Computed values

[r²SCAN] FeGa₂Se₄ (P-42m): D_calc = 5.00 g/cm^3, decomposition energy (negative if stable) = 3 meV atom⁻¹, energy of cohesion = 3.54 eV atom⁻¹
[r²SCAN+rVV10] Bi₂GeO₅ (Cmc2₁): average volume per atom = 14.3 Å³ per atom; vs experimental value: volume 14.46 Å³/atom (diffraction)
[diffusion Monte Carlo on cohesion (with LDA's fixed nodes)] CaC₂ (I4/mmm): DMC cohesive energy = 5.88 eV atom⁻¹
[r²SCAN+U+rVV10] LiZrVO4 (Imma): D_calc = 4.37 g/cm^3, decomposition energy (negative if stable) = 114 meV atom⁻¹
[r²SCAN] KTe₃O₆F (R-3): average volume per atom = 16.6 Å³ per atom; vs experimental value: volume 16.26 Å³/atom (diffraction)
[r²SCAN] LiFe3Ni12 (P4/mmm): average volume per atom = 10.8 Å³ per atom
[HSE06] Li2CaI4 (P4122): calculated smallest direct band-gap energy Eg,dir = 5.06 eV
[r²SCAN] BaSrAuN (R3m): average volume per atom = 26.0 Å³ per atom